First-principles data

Nb2GaC MAX phase (space group P63/mmc)
functional: r2SCAN meta-GGA
unit-cell parameter a: 3.138 angstrom
unit-cell parameter c: 13.55 angstrom
D_calc: 7.690 g/cm3
avg. NN distance r_NN: 2.345 angstrom
minimum first-shell coordination distance d_min of C: 2.186 angstrom
d_max from C to its first coordination shell: 2.186 angstrom
measured: a = 3.13 Å (H phase (Cr2AlC type)), density 7.73 g/cm³ (theoretical density from lattice parameters)

Ag2PdAl3 (space group P3m1)
functional: MACE-MPA-0 (machine-learned potential)
cell volume per atom: 16.5 Å³/atom

Zr₃W₂ (space group No. 139), -1.6% strain applied along the [001] axis
functional: MACE-MPA-0 (machine-learned potential)
cell volume per atom: 19.8 Å³/atom

SnBiSbTe₄ (space group No. 11)
functional: HSE06 hybrid DFT
calculated energy gap: 0.67 eV

Co4Pd3Ni (space group Immm)
functional: r2SCAN meta-GGA
net magnetization: 1.17 μ_B/atom

Y₃Ag₂Al₇ (space group No. 166)
functional: PET-MAD-S 1.6 (machine-learned potential)
bulk modulus: 79 GPa

Ba₂La₂O₅ (space group No. 14), (001) plane strained biaxially by -0.75%
functional: PBE0
remark: doubtful: the step to a band edge, which was taken from another method's bands, may not hold here
calculated E_g^dir: 6.066 eV

TiHf₂NbO₈ (space group No. 8), -1.2% strain applied along the [001] axis
functional: SevenNet-l3i5 (machine-learned potential)
strain-induced change in total energy: 1.198 meV atom⁻¹
tension-positive uniaxial stress: -2.371 GPa

orthorhombic antiperovskite Ca₃SiO (space group No. 62), (010) plane strained biaxially by -0.5%
functional: N12
remark: doubtful
strain-induced change in total energy: 0.554 meV atom⁻¹
mean biaxial stress (tension positive): -0.780 GPa

La3AuO6 (space group P2/m)
functional: evGW0@r2SCAN
calculated E_g^dir: 3.833 eV

Ba₂IrO₄ (space group No. 123)
functional: SevenNet-0 (machine-learned potential)
formation energy from the elements: -1.91 eV/atom

MgScNO (space group No. 57)
functional: DFT (PBEsol)
m_e*: 0.61 m₀

Mn₂Fe₅Zn (space group No. 139)
functional: MACE-MPA-0 (machine-learned potential)
bulk modulus: 144 GPa

NiCo₅Ge₃ (space group No. 193), pressure: 6 GPa
functional: PBEsol+SOC
density of states within about 0.4 eV of the Fermi energy: 1.035 states/eV per atom
maximum atom-resolved spin moment: 0.449 μB
largest absolute orbital contribution to an atom's magnetic moment: 0.040 μB

C₁₆H₁₆N₂S₄ (space group No. 2)
functional: r2SCAN+D3(BJ)
D_calc: 1.509 g/cm3
avg. NN distance r_NN: 1.201 angstrom
unit-cell parameter a: 5.936 angstrom
length of lattice vector b: 7.963 angstrom
unit-cell parameter c: 9.137 angstrom
mean distance between the S site and its first-shell neighbors: 1.727 angstrom

Pb₃Zn₂S₅ (space group No. 119)
functional: DFT-LDA
formation energy from the elements: -0.47 eV/atom

Zr₂NiSi₃ (space group No. 194)
functional: SevenNet-0 (machine-learned potential)
frequency of the lowest Γ-point optical mode (negative values denote imaginary frequencies): 100.5 cm⁻¹

chalcopyrite CuAlS2 (space group I-42d), +0.5% biaxial strain in the (001) plane
functional: PET-MAD-S 1.6 (machine-learned potential)
strain-induced change in total energy: 0.248 meV atom⁻¹
mean biaxial stress (tension positive): 0.442 GPa

Mn₂SnSe₄ (space group No. 121), in the unit cell of Mn₂GeSe₄
functional: PET-OMat-S (machine-learned potential)
remark: doubtful: it relaxed to a cell whose proportions differ from the given one's by over 8%
polycrystalline shear modulus in the Voigt-Reuss-Hill approximation: 9.91 GPa
modulus of elasticity (Hill average): 26.82 GPa
ν_VRH: 0.353
aggregate compressional wave velocity V_P: 3.041 km s⁻¹
polycrystalline shear wave velocity: 1.449 km s⁻¹
Debye temperature from elastic constants: 161.0 K

VPd₃ (space group No. 221), +4.5% strain applied along the [001] axis
functional: TPSS
density of states within about 0.2 eV of the Fermi energy: 1.006 states/eV per atom
average band velocity magnitude at E_F: 2.385 10⁵ m/s
spin polarisation near the Fermi level: 81.90 %
maximum atom-resolved spin moment: 1.363 μB
strain-induced change in total energy: 12.94 meV atom⁻¹
tension-positive uniaxial stress: 6.867 GPa

SbAs₃Te₆ (space group No. 11), (001) plane strained biaxially by +3.6%
functional: TM
m_h* (harmonic average over directions): 0.465 m₀

Ti3HfSSe7 (space group Cm), on the lattice of Sn3HfSSe7
functional: r2SCAN+rVV10
avg. NN distance r_NN: 2.554 angstrom
avg. NN distance at the Ti site (6 neighbors): 2.609 angstrom

C4H6N2S2Sn (space group Pmmn), at 4 GPa
functional: SevenNet-0+D3(BJ) (machine-learned potential)
cell volume per atom: 11.1 Å³/atom
measured: C4H6N2S2Sn (Pmmn) at ambient pressure: volume 13.92 Å³/atom (174 K, diffraction)

LiIrSn₂ (space group No. 63)
functional: DFT (PBEsol)
reflectivity at 589 nm: 49.24 %
index of refraction n for 589 nm light: 2.507
imaginary refractive index (589 nm): 2.731
index of refraction n for 193 nm light: 1.491
imaginary refractive index (193 nm): 2.199

Cu2SiSe3 (space group Cc), +4.5% biaxial strain in the (100) plane, other dimensions held
functional: HSE06 hybrid DFT
calculated E_g^dir: 1.073 eV
median photon energy of the optical transitions: 4.341 eV

In₃GaAs₃Bi (space group No. 123)
functional: r2SCAN meta-GGA
reflectivity at 589 nm: 65.82 %
index of refraction n for 589 nm light: 4.126
index of refraction n for 193 nm light: 1.118
imaginary refractive index (193 nm): 1.798

AlB2-type chromium diboride
functional: r2SCAN+rVV10
remark: doubtful
second-order elastic constant C44: 174.2 GPa
ν_VRH: 0.188
aggregate compressional wave velocity V_P: 9.986 km s⁻¹
polycrystalline shear wave velocity: 6.192 km s⁻¹
Debye temperature from elastic constants: 1023 K
measured: C44 143.1 GPa (single crystal, 300 K, rectangular parallelepiped resonance), Poisson's ratio 0.206 (single crystal, 300 K, rectangular parallelepiped resonance), Debye temperature 690 K (calorimetric, corrected for antiferromagnetic magnon contribution, low-temperature heat capacity)

Ti₃SbO₂ (space group No. 164), pressure: 6 GPa
functional: HISS
cell volume per atom: 12.1 Å³/atom

La₃RuPb (space group No. 221)
functional: r2SCAN meta-GGA
cell volume per atom: 32.4 Å³/atom

Cu2AlBS4 (space group Aem2)
functional: r2SCAN meta-GGA
median photon energy of the optical transitions: 6.051 eV
total-energy difference E − E(ordered I4̄): 45.04 meV atom⁻¹

HfZrVSe₆ (space group No. 146)
functional: HSE12s
maximum atom-resolved spin moment: 1.903 μB

InPd₄BiSb₂ (space group No. 8), Cm ordering
functional: HISS
remark: doubtful: it includes the strain energy of another functional's geometry
total-energy difference E − E(ordered Imm2): -7.150 meV atom⁻¹